Sr<sub>3</sub>Ca<sub>3</sub>Ge<sub>10</sub> [C2]
functional: PET-OMat-S (machine-learned potential)
remark: without LO-TO splitting
top zone-centre optical mode: 221 cm-1

TaRh [P2<sub>1</sub>/m]
functional: DFT-PBEsol
remark: without LO-TO splitting
top zone-centre optical mode: 212 cm-1

MgCdZn4Se6 [Cm]
functional: MACE-MPA-0 (machine-learned potential)
remark: without LO-TO splitting
top zone-centre optical mode: 254 cm-1

Hf<sub>3</sub>Ni [I4/mmm]
functional: PET-OMat-S (machine-learned potential)
remark: without LO-TO splitting
top zone-centre optical mode: 166 cm-1

V<sub>2</sub>Se<sub>3</sub> [R-3]
functional: PET-OMat-S (machine-learned potential)
remark: without LO-TO splitting
top zone-centre optical mode: 277 cm-1

PbMoF<sub>6</sub> [P312]
functional: PET-OMat-S (machine-learned potential)
remark: without LO-TO splitting
top zone-centre optical mode: 568 cm-1

Ni12AlP3 [P4/mmm]
functional: SevenNet-0 (machine-learned potential)
remark: without LO-TO splitting
top zone-centre optical mode: 284 cm-1

Li<sub>2</sub>MoSe<sub>4</sub> [Fd-3m]
functional: DFT-PBEsol
remark: without LO-TO splitting
top zone-centre optical mode: 339 cm-1

V2GaSi [P63/mmc]
functional: PET-OMAD-S (machine-learned potential)
remark: without LO-TO splitting
top zone-centre optical mode: 469 cm-1

ZrTaSnTe6 [Cm]
functional: rVV10
remark: without LO-TO splitting
top zone-centre optical mode: 193 cm-1

B6As5Sb [Pm]
functional: GFN1-xTB (tight binding)
remark: without LO-TO splitting
top zone-centre optical mode: 741 cm-1

Mg<sub>3</sub>ZnSe<sub>2</sub>Te<sub>2</sub> [R3m]
functional: PET-OMat-S (machine-learned potential)
remark: without LO-TO splitting
top zone-centre optical mode: 302 cm-1

CIN [Pmmn], under 1.5 GPa
functional: r2SCAN+D3(BJ)
remark: without LO-TO splitting
top zone-centre optical mode: 2222 cm-1
observed: CIN (R3m) at ambient pressure: highest zone-centre phonon 2172 cm⁻¹ (78 K, Raman)

Li<sub>4</sub>Pb<sub>2</sub>S<sub>5</sub>O [Cm]
functional: DFT-PBEsol
remark: without LO-TO splitting
top zone-centre optical mode: 441 cm-1

Mn<sub>4</sub>Pt<sub>2</sub>ZnCu [C222]
functional: SevenNet-l3i5 (machine-learned potential)
remark: without LO-TO splitting
top zone-centre optical mode: 253 cm-1

PS<sub>3</sub>F [Pc]
functional: PET-MAD-S 1.6+D3(BJ) (machine-learned potential)
remark: without LO-TO splitting
top zone-centre optical mode: 849 cm-1